Computed values

- scandium aluminum niobium oxide (ScAlNb2O8) [Cm]: HSE06 computed largest energy gap near the Fermi level 4.955 eV, computed highest occupied to lowest unoccupied eigenvalue gap 4.955 eV
- Hf3Se4Te2 [C2/m], neutral point defect V_Hf (next to 3 Se and 3 Te), 27-atom supercell: r2SCAN+D3(BJ) computed largest energy gap near the Fermi level 0.793 eV, computed highest occupied to lowest unoccupied eigenvalue gap 0.793 eV
- stannite copper zinc germanium sulfide, point defect In_Ge, on 1 of 5 sublattice sites: optB88-vdW computed largest energy gap near the Fermi level 0.648 eV, computed highest occupied to lowest unoccupied eigenvalue gap 0.000 eV [measured: undoped Cu2ZnGeS4 (stannite, I-42m): band gap = 2.25 eV (300 K, direct)]
- zinc-blende beryllium polonide, neutral point defect H_i, 32-atom supercell: HSE06 computed largest energy gap near the Fermi level 1.448 eV, computed highest occupied to lowest unoccupied eigenvalue gap 1.448 eV, total spin magnetic moment of the cell 1 μB, largest local magnetic moment (spin contribution) 0.583 μB
- copper selenophosphate [I-42m], point defect As_P, on 1 of 4 sublattice sites: HSE06 computed largest energy gap near the Fermi level 0.887 eV, computed highest occupied to lowest unoccupied eigenvalue gap 0.887 eV [measured: undoped Cu3PSe4 (Pmn21): band gap = 1.35 eV (optical band gap)]
- Sb2Se2Te [R-3m], point defect Nb_Sb, on 1 of 14 sublattice sites: LDA (remark: doubtful: the moment doesn't fit the electron count, so bands are partly filled on this k-mesh) computed largest energy gap near the Fermi level 0.446 eV, computed highest occupied to lowest unoccupied eigenvalue gap 0.000 eV
- BiFO2Pb [P2_1/m], neutral point defect V_O (next to 3 Bi and 1 Pb), 30-atom supercell: M05-2X computed largest energy gap near the Fermi level 3.653 eV, computed highest occupied to lowest unoccupied eigenvalue gap 3.653 eV
- GeS4Sr2 [P2_1/m]: HSE06 computed largest energy gap near the Fermi level 3.311 eV, computed highest occupied to lowest unoccupied eigenvalue gap 3.311 eV
- S2Sb2Se [R-3m], point defect As_Se, on 1 of 7 sublattice sites: rev-vdW-DF2 computed largest energy gap near the Fermi level 0.342 eV, computed highest occupied to lowest unoccupied eigenvalue gap 0.000 eV [measured: S2Sb2Se (alloy, Pnma): band gap = 1.42 eV (film, optical transmission)]
- tetragonal tungsten trioxide [P4/nmm], vanadium at the tungsten position, on 1 of 8 sublattice sites: HSE06 computed largest energy gap near the Fermi level 2.128 eV, computed highest occupied to lowest unoccupied eigenvalue gap 0.000 eV [measured: WO3 (P21/c): band gap = 2.6 eV (n-type)]
- pyrite-type lead dioxide: r2SCAN0+SOC (remark: doubtful: the run may have ended in a false, metastable or unconverged electronic or spin state) computed largest energy gap near the Fermi level 1.030 eV, computed highest occupied to lowest unoccupied eigenvalue gap 1.030 eV [measured: PbO2 (β, P42/mnm): optical gap = 1.7 eV]
- calcium manganese fluoride (CaMnF6) [P312]: HSE06 computed largest energy gap near the Fermi level 5.393 eV, computed highest occupied to lowest unoccupied eigenvalue gap 5.393 eV, largest local magnetic moment (spin contribution) 2.872 μB